Computed values

compound & symmetry & system & theory & remark & result & lab value \\
\hline
O2 Sn1 & Fd-3m & - & PET-OMAD-S (machine-learned potential) & - & volume 15.0 Å³/atom & O2 Sn1 (P42/mnm): volume = 11.91 Å³/atom (diffraction) \\
Mo2 S1 Se2 Te1 & - & antimony-on-selenium substitution (site 2 of 2) in a sheet, 1 in every 12 substituted & DFT (LDA) & doubtful: it includes the strain energy of another functional's geometry & substitution energy E$_{sub}$ 1.94 eV & - \\
Ag1 P2 S6 V1 & - & antimony-on-phosphorus substitution in a sheet, 1 in every 4 substituted & DFT-HSE06 & not the ground state; doubtful & VBM depth below vacuum 6.86 eV & - \\
Al1 Nb1 O4 & I4$_1$md & - & r2SCAN+D3(BJ) & - & orientationally averaged effective hole mass (harmonic average) 1.719 m_0 & - \\
Tl3SeF & P21/m & (010) surface, 4.2 Å film & DFT-HSE06 & - & computed energy gap 2.59 eV & - \\
Al3 Co1 Ru2 & P4/mmm & neutral vacancy on the ruthenium sublattice, 24-atom host supercell, chemical potentials taken from the elemental phases & DFT-HSE06 & doubtful: it includes the strain energy of another functional's geometry & defect formation energy 1.61 eV & - \\
Al1 As2 Ga4 In1 N4 & P1 & - & DFT-r2SCAN & - & ρ 5.829 g/cm³; avg. NN distance r$_{NN}$ 2.049 angstrom; cell parameter a 5.572 angstrom; cell length b 5.952 angstrom; lattice parameter c 6.136 angstrom; average distance from N to its 4 nearest neighbors 2.004 angstrom & - \\
Co1 Cu1 Ni1 O4 & Imma & chlorine-on-oxygen substitution (next to 1 Co, 1 Cu and 2 Ni), 1 in every 16 substituted & DFT-HSE06 & - & computed widest band gap in the vicinity of the Fermi level 0.205 eV; computed energy of the lowest unoccupied state relative to the highest occupied state 0.000 eV; total spin magnetic moment of the cell 1 Bohr magnetons & - \\
Co2 Ga2 Y1 & I4/mmm & - & MACE-MPA-0 (machine-learned potential) & - & G$_{VRH}$ 38.89 GPa; Hill-averaged Young's modulus 103.2 GPa; C$_{11}$ 133.9 GPa; C$_{12}$ 68.40 GPa; C$_{13}$ 86.28 GPa; C$_{33}$ 153.3 GPa & - \\
Ba1 Ca1 & P4/nmm & (101) surface plane, film 8.3 angstroms in thickness & DFT-HSE06 & - & computed energy gap 0.00 eV & - \\
Sc6Ir5Pt & Cmmm & (010) surface, 19.9 Å film & mBEEF & doubtful: it includes the strain energy of another functional's geometry & surface energy 2.07 J/m² & - \\
MgCo6GaC2 & Fm-3m & neutral C vacancy, 40-atom cell & N12 & - & density of states within about 0.4 eV of the Fermi energy 0.987 states/eV per atom; spin polarisation near the Fermi level -26.63 %; total spin magnetic moment of the cell 8.249 Bohr magnetons; largest on-site spin moment 0.538 Bohr magnetons & - \\
Mo1 Ta3 W1 & C2/m & (001) surface plane, film 11.1 angstroms in thickness & BEEF-vdW & - & density of states within about 0.2 eV of the Fermi energy 0.896 states/eV per atom & - \\
Ag3 K2 Li1 O8 V2 & P-4 & - & DFT-HSE06 & - & formation energy per atom -1.76 eV/atom & - \\
Au1 Hg4 In2 Li1 S8 & Pm & - & DFT-PBEsol & - & bulk modulus 44 GPa & - \\
Pt7Cu5 & P4mm & - & DFT-PBEsol & - & bulk modulus 235 GPa & - \\